DFT results

| Crystal | Symmetry | Method | Average volume per atom [Å^3/atom] | observed |
|---|---|---|---|---|
| Tl2CsF3 | #164 | r2SCAN | 23.3 | - |
| Mg3N2 | R-3c | PBE | 12.3 | - |
| Ba2PdGe2O7 | C2/c | r2SCAN | 16.3 | - |
| VCrCl4 | #10 | r2SCAN+U | 21.9 | - |
| rhombohedral CsGeBr3 | - | r2SCAN+rVV10 | 34.8 | - |
| HfRb2F6 | #225 | r2SCAN+rVV10 | 18.0 | HfRb2F6 (P-3m1): volume 17.43 Å³/atom (diffraction) |
| Fe2Mn2Ta3As | #99 | r2SCAN | 13.6 | - |
| VCrF5 | #15 | r2SCAN+U | 12.4 | - |
| Ni4Na3Se8 | #166 | r2SCAN+rVV10 | 20.2 | - |
| Rb2Ni3Se4 | Fmmm | r2SCAN+rVV10 | 24.0 | - |
| Be3O2F2 | Cmc21 | r2SCAN | 8.2 | - |
| GdFeO3-type MnBiO3 | - | r2SCAN+U | 12.2 | - |
| MnNaSi2O6 | #15 | r2SCAN | 10.6 | volume 10.60 Å³/atom (diffraction) |
| Ti5In | Cmmm | r2SCAN | 18.0 | - |
| OsBa3N3 | #176 | r2SCAN | 23.2 | - |
| SnGaInCl6 | #33 | HSEsol | 34.3 | - |